First-principles data

According to LDA, PtS₂ [P3̄m1, #164] (+0.8% [11̄00] uniaxial strain) has an atomic volume of 16.4 Å³/atom. In the lab, unstrained PtS2 (P-3m1) shows a volume of 18.26 Å³/atom (diffraction).
According to LDA, hexagonal ReB₂ [P6₃/mmc, #194] has an atomic volume of 8.8 Å³/atom. In experiments on it, the volume is 9.08 Å³/atom (diffraction).
At the AM05 level, θ-Al₂O₃ [C2/m, #12] (+4.5% shear deformation between [010] and [100]) shows a calculated direct band gap of 4.702 eV. When unstrained Al2O3 (hR10, R-3c) is measured, the band gap is 8.7 eV (ceramic, >99% purity).
According to PBEsol, LaScFe2O6 [R32] has a ΔH_f of -2.38 eV/atom.
At the MACE-MPA-0 (machine-learned potential) level, SrGe₂Si₂ [P3̄m1, #164] shows a frequency of the lowest Γ-point optical mode (negative values denote imaginary frequencies) of 46.85 cm^-1.
According to PBE, ordered RuGe₀.₂₅Si₀.₇₅ [R3, #146] (+0.75% [0001] uniaxial strain) has an E_strain of 0.702 meV atom⁻¹ and a stress along the uniaxial loading direction (positive for tension) of 2.268 GPa.
According to PBEsol, PdVSi2 [Pmc21] (remark: doubtful: it includes the strain energy of another functional's geometry) has a ΔH_f of -0.42 eV/atom.
At the LDA level, CdGa₂S₄ [Fd3̄m, #227] shows a directionally averaged hole effective mass (harmonic mean) of 0.674 m_0, a polycrystalline shear modulus in the Voigt-Reuss-Hill approximation of 28.64 GPa, a Young's modulus (Voigt–Reuss–Hill average) of 77.42 GPa, an elastic stiffness constant C11 of 102.7 GPa and an elastic stiffness constant C12 of 78.94 GPa. When CdGa2S4 (I-4) is measured, the hole mass is 0.59 m_e (single crystal, 10 K, analysis of measured exciton spectra).
According to PBEsol, Li₂TiTeO₆ [R3, #146] has a CBM effective mass of 0.95 m_0.
According to PBEsol, PbZr₃O₄Cl₆ [Fm3̄m, #225] (12 GPa) has a cell length a of 11.93 Å, a crystal density of 5.924 g/cc, a mean nearest-neighbour (NN) spacing of 2.363 Å and a mean bond length between the Cl site and its 2 nearest neighbours of 2.566 Å.
At the r²SCAN level, ordered Si₀.₅Ge₀.₅ [P1, #1] shows an atomic volume of 19.5 Å³/atom.
At the PBEsol level, BeO [P4₂/mnm, #136] shows a frequency of the lowest Γ-point optical mode (negative values denote imaginary frequencies) of 181.3 cm^-1 and an average high-frequency dielectric constant of 3.045. Experiment gives BeO (P63mc) an electronic permittivity of 2.9 (from n squared).
According to PBEsol, LaZn₂Si₂ [Imm2, #44] has a density of states N(E) averaged over approximately E_F ± 0.2 eV of 0.277 states/eV per atom.
At the LDA level, wurtzite-stannite MgCu₂SiSe₄ ([100] axis strained by -4.5%, remaining dimensions unchanged) shows a CBM effective mass of 0.12 m_0.
According to PBE0, CdHgSTe [P3m1] (-1% biaxial strain in the (0001) plane) (remark: doubtful: the run may have ended in a false, metastable or unconverged electronic or spin state) has a calculated direct band gap of 0.679 eV.
At the optB86b-vdW level, α-Sr₂VO₄ (biaxially strained by +1.5% in the (110) plane) shows a net magnetic moment μ of 0.12 Bohr magnetons per atom.